According to r²SCAN, dipotassium hexafluorostannate [P-3m1] has a theoretical smallest direct gap of 6.43 eV. At the HSE06 level, trigonal potassium germanium fluoride shows a theoretical smallest direct gap of 8.85 eV. At the HSE06 level, RbTlO2 [R-3m] shows a theoretical smallest direct gap of 2.20 eV, a ρ of 8.02 g/cm^3 and an E_compound − E_competing phases of -33 meV per atom. According to HSE06, sodium indate [R-3m] has a theoretical smallest direct gap of 3.67 eV. As measured, it has a band gap of 3.9 eV (rhombohedral delafossite, powder, diffuse reflectance spectroscopy).